Simulation summary

| Crystal | Space group | System | experimental value | Theory | Remark | Result |
|---|---|---|---|---|---|---|
| trigonal CsKBr2 | P-3m1, trigonal | -0.75% equibiaxial strain in (0001) | - | DFT-PBEsol | - | strain along the (0001) plane normal 0.529 % |
| tetragonal HfZr3O8 | P-4m2, tetragonal | +0.8% equibiaxial strain in (110) | - | SevenNet-0 (machine-learned potential) | - | mean atomic volume 11.8 Å^3/atom |
| Ge2SbGaTe5 | P3m1 | -1.6% biaxial strain in the (0001) plane | - | rev-vdW-DF2 | - | mean atomic volume 28.0 Å^3/atom |
| B1 muriate of potash | - | - | electronic permittivity = 2.22 (from squared refractive index), refractive index = 1.5 (rounded value) | DFT-PBE | - | ⟨ε∞⟩ 2.284; n∞ (orientational average) 1.511; birefringence Δn (ne − no) 0.000 |
| rhombohedral ZnCrF6 | R-3, rhombohedral | - | - | PET-OMat-S (machine-learned potential) | - | mean atomic volume 13.2 Å^3/atom |
| orthorhombic SrPbTiSnO6 | Pmmm, orthorhombic | - | - | DFT-PBEsol | - | formation energy -2.34 eV/atom |
| rutile titanium(IV) oxide | - | - | shear modulus = 112.4 GPa (rutile, ultrasonic), Young's modulus = 283 GPa (rutile, ceramic), Poisson's ratio = 0.28 (296 K, purity 99.6%, sample density 4.01 g/cm3) | rigid-ion Morse (force field) | - | GH 131.7 GPa; VRH-averaged elastic modulus E 330.9 GPa; ΔE relative to P3121 -72.86 meV atom⁻¹; Poisson's ratio (Hill) 0.257 |
| trigonal Re2Se3Te | P3m1, trigonal | - | - | DFT (LDA) | - | magnetic moment 0.00 μ_B/atom |
| orthorhombic W3MoO12 | Pmm2, orthorhombic | - | - | DFT-PBEsol | - | a-axis length 5.320 Å; unit cell dimension b 10.64 Å; c-axis length 3.937 Å; D_calc 6.253 g/cm^3; mean distance to the closest neighbouring atom 1.826 Å; minimum first-shell distance around Mo 1.719 Å |
| Ti2SeS | Imm2 | +1.5% biaxial strain in the (100) plane | - | GFN1-xTB (tight binding) | - | mean density of states in a window of roughly ±0.2 eV centred on EF 2.774 states/eV per atom; mean Fermi speed 0.521 10⁵ m/s; strain energy per atom 4.179 meV atom⁻¹; mean in-plane stress σ∥ (positive = tensile) 2.327 GPa |
| hexagonal Zr9Nb | P-6m2, hexagonal | under 10 GPa | - | DFT-r2SCAN | - | mean atomic volume 21.0 Å^3/atom |
| monoclinic MgZn5O6 | Cm, monoclinic | uniaxial strain ∥ [100]: -3% | - | DFT-PBEsol | - | hole effective mass mh* harmonically averaged over directions 0.568 m₀; strain energy per atom 3.927 meV atom⁻¹; uniaxial stress σ (positive in tension) -3.347 GPa |
| tetragonal PbAlAsSe | P4/mmm, tetragonal | in the SnAlAsSe lattice | - | DFT-PBE | - | mean density of states in a window of roughly ±0.2 eV centred on EF 0.230 states/eV per atom; mean Fermi speed 9.949 10⁵ m/s |
| hexagonal Na2SrSnO4 | P-6m2, hexagonal | +1.6% [0001] uniaxial strain, lateral dimensions fixed | - | PET-MAD-S 1.6+D3(BJ) (machine-learned potential) | - | strain energy per atom 2.007 meV atom⁻¹; uniaxial stress σ (positive in tension) 2.410 GPa |
| trigonal PbSiP2 | P3m1, trigonal | -1.6% equibiaxial strain in (0001) | - | HSEsol | doubtful: the step to a band edge, which was taken from another method's bands, may not hold here | computed energy band gap 0.49 eV |
| monoclinic ZrSi2O6 | C2, monoclinic | uniaxial strain ∥ [010]: +2.4% | - | PET-MAD-S 1.6 (machine-learned potential) | - | mean atomic volume 15.9 Å^3/atom |
| rhombohedral dibismuth tritelluride | R-3m, rhombohedral | - | smallest direct gap = 0.18 eV | B3LYP | - | computed direct gap Eg,dir 0.912 eV |
| trigonal NbSi5C3Ge3 | P3m1, trigonal | - | - | rev-vdW-DF2 | - | mean atomic volume 14.8 Å^3/atom |
| cubic NaSb2 | Fd-3m, cubic | in the NaBi2 lattice | - | DFT-r2SCAN | doubtful | mean density of states in a window of roughly ±0.2 eV centred on EF 0.337 states/eV per atom |
| rhombohedral RbBe2BO3F2 | R32, rhombohedral | uniaxial strain ∥ [0001]: -3% | - | DFT (LDA) | - | hole effective mass mh* harmonically averaged over directions 2.613 m₀ |
| Ga3InO6 | R3 | - | - | DFT-PBE | - | mean atomic volume 10.8 Å^3/atom |
| Co2AgPd | P2/m | spins ferromagnetic | - | DFT-PBEsol | - | mean density of states in a window of roughly ±0.4 eV centred on EF 1.212 states/eV per atom; spin polarisation of the electronic states near the Fermi level -74.29 %; max. atomic spin moment ms 1.811 μB |
| Li6CoCl8 | Fm-3m | - | volume = 17.99 Å³/atom (diffraction) | DFT (LDA) | - | mean atomic volume 16.3 Å^3/atom |
| tetragonal lithium calcium germanate | I-42m, tetragonal | - | - | GW (G0W0@PBE) | - | computed direct gap Eg,dir 6.714 eV |
| tetragonal perovskite lead(II) titanate | - | uniaxial strain ∥ [100]: +2.4% | unstrained PbTiO3 (tetragonal perovskite, P4mm): highest zone-centre phonon = 626.8 cm⁻¹ (ceramic, 300 K, unpolarised Raman) | DFT-PBE | without LO-TO splitting | highest-frequency Γ mode without LO–TO splitting 747 cm⁻¹ |
| YIn3Te4 | I422 | - | - | r2SCAN+rVV10 | - | computed energy band gap 0.00 eV |
| Li2PdIn | F-43m | - | - | DFT-r2SCAN | without LO-TO splitting | highest-frequency Γ mode without LO–TO splitting 374 cm⁻¹ |
| kagome LuMn6Sn6 | P6/mmm, hexagonal | - | - | WC | - | magnetic moment 1.02 μ_B/atom |
| CuPt-ordered InAlP2 | R3m, rhombohedral | - | Al0.5In0.5P (alloy, F-43m): smallest direct gap = 2.61 eV (film, 6e+17 carriers per cm³, p-type cladding layer in laser structure, photoreflectance) | GW (G0W0@PBEsol) | - | computed energy band gap 1.96 eV |
| KSbSeTe | - | two-dimensional crystal | - | DFT-PBEsol | - | mean distance to the closest neighbouring atom 2.786 Å; thickness d from the bottommost to the topmost atom 9.987 Å; a-axis length 4.339 Å; unit cell dimension b 4.580 Å; mean bond length between the K site and its 6 nearest neighbours 3.257 Å |
| rhombohedral Co6Cu | R-3m, rhombohedral | +2% equibiaxial strain in (0001) | - | MEAM (force field) | - | mean atomic volume 11.5 Å^3/atom |
| rhombohedral NaNbS3 | R3c, rhombohedral | - | - | DFT-PBEsol | - | D_calc 3.357 g/cm^3; mean distance to the closest neighbouring atom 2.392 Å; a-axis length 6.658 Å; c-axis length 16.39 Å; mean bond length between the S site and its 2 nearest neighbours 2.445 Å |